compound & symmetry & system & method & result & measured \\
\hline
Zr-Ta-W-Re compound Zr2Ta2WRe & C2/m & - & SevenNet-l3i5 (machine-learned potential) & shear modulus (Hill average) 47.68 GPa; Young's modulus (Hill average) 132.4 GPa & - \\
Eu2N8Si5 & Pmn21 & - & PBE+U & volume 12.4 Å³/atom & volume 12.11 Å³/atom (293 K, diffraction) \\
lonsdaleite (C) & - & +2% biaxial strain in (0001), no Poisson relaxation & rSCAN & electron effective mass 0.38 m_e & unstrained C (diamond, Fd-3m): electron mass 0.386 m_e (single crystal, conductivity, time-resolved cyclotron resonance) \\
CIn2O & P4/mmm & - & GGA-PBE & volume 13.7 Å³/atom & - \\